DFT results

A 2D form of S₃SeW₂ was studied in GGA-PBEsol, where its theoretical smallest valence-to-conduction band gap at the same k-point equals 1.836 eV.

Cl₆Mg₂Zn (C2/m) (+2% biaxial strain parallel to (001), zero out-of-plane strain) was studied in HSE06@PBE, where its theoretical smallest valence-to-conduction band gap at the same k-point equals 5.951 eV.

Within HSE03, a 2D form of BiScSe₄Sn is found to have a theoretical smallest valence-to-conduction band gap at the same k-point of 1.276 eV.

2H-MoTe₂ (P6₃/mmc) (under biaxial strain of +4.5% in the (0001) plane) was studied in DFT-LDA, where its theoretical smallest valence-to-conduction band gap at the same k-point equals 0.761 eV. Experiment gives unstrained MoTe2 (P63/mmc) a smallest direct gap of 1.03 eV (room-temperature photoluminescence).